{"compound": "Ni4Pd5", "space_group": "Immm", "system": "(012) surface", "method": "r²SCAN+rVV10", "surface energy γ [J m⁻²]": 2.1}
{"compound": "ferroelectric LiNbO3", "method": "r²SCANh", "computed min. direct gap [eV]": 4.96, "computed band-gap energy (incl. SOC) [eV]": 4.85, "ρ_calc [g/cm^3]": 4.68, "energy relative to the most stable decomposition products [meV/atom]": -28, "experimental value": "smallest direct gap 4.0 eV (single crystal, 298 K, direct transition), optical gap 3.78 eV (ferroelectric, direct, optical absorption), density 4.7 g/cm³ (point group 3m, single crystal)"}
{"compound": "BaH(OH)", "space_group": "Pnma", "method": "r²SCAN", "formation enthalpy [eV atom⁻¹]": -1.5}
{"compound": "CaIr2GaSi", "space_group": "#107", "system": "(001)-oriented surface", "method": "r²SCAN", "surface energy γ [J m⁻²]": 1.1}
{"compound": "LiAlO2", "space_group": "#92", "method": "Boltzmann equation in r²SCAN", "fraction of the phonon thermal conductivity carried by interband tunneling at 300 K (r2SCAN BTE) [%]": 2.77, "r2SCAN anisotropy ratio (max/min) of the lattice thermal conductivity κL at 300 K": 1.25, "r2SCAN phonon thermal conductivity κph in the direction of poorest heat conduction at 300 K [W/(m·K)]": 17.2, "r2SCAN average phonon linewidth-to-frequency ratio at 300 K [%]": 1.2, "directionally averaged lattice thermal conductivity κL at 300 K from the r2SCAN phonon BTE [W/(m·K)]": 18.66, "experimental value": "thermal conductivity 13.5 W/(m K) (300 K, experimental value quoted from Ortiz et al.)"}
{"compound": "Mg6Ir", "space_group": "#63", "method": "r²SCAN", "magnetic moment [Bohr magnetons per atom]": 0.0}
{"compound": "BaRh", "space_group": "#63", "method": "r²SCAN+rVV10", "shear modulus [GPa]": 14, "elastic modulus (E) [GPa]": 38}
{"compound": "VO", "space_group": "#59", "system": "(121)-oriented surface", "method": "r²SCAN+U", "surface energy γ [J m⁻²]": 2.0}
{"compound": "K2BaSnTe4", "space_group": "#121", "method": "HSE", "computed min. direct gap [eV]": 1.72, "ρ_calc [g/cm^3]": 4.57, "energy relative to the most stable decomposition products [meV/atom]": 5, "experimental value": "K2BaSnTe4 (cubic): density 4.745 g/cm³ (single crystal, calculated from X-ray cell)"}
{"compound": "Al", "space_group": "Fm-3m", "method": "r²SCAN", "clean-limit London penetration depth (r2SCAN, with any spin-orbit correction) [nm]": 19, "r2SCAN superconducting coherence length in the clean limit, including any spin-orbit correction [nm]": 4927, "r2SCAN λ⟨ω²⟩ with spin-orbit correction where applied [meV²]": 360, "Allen-Dynes logarithmic average frequency ωln (r2SCAN, any SOC correction included) [meV]": 27.0}
{"compound": "Ti3GeO", "space_group": "#63", "system": "spin-orbit: if heavy", "method": "r²SCAN", "line resistivity at 8 nm linewidth and 300 K (square cross-section, r2SCAN with any spin-orbit coupling correction) [μΩ cm]": 53.3}
{"compound": "SrGe2O3", "space_group": "Cmcm", "method": "HISS", "band gap calculated with HISS [eV]": 3.43, "computed difference between the lowest direct and fundamental band gaps (E_dir − Eg) in HISS [eV]": 0.29}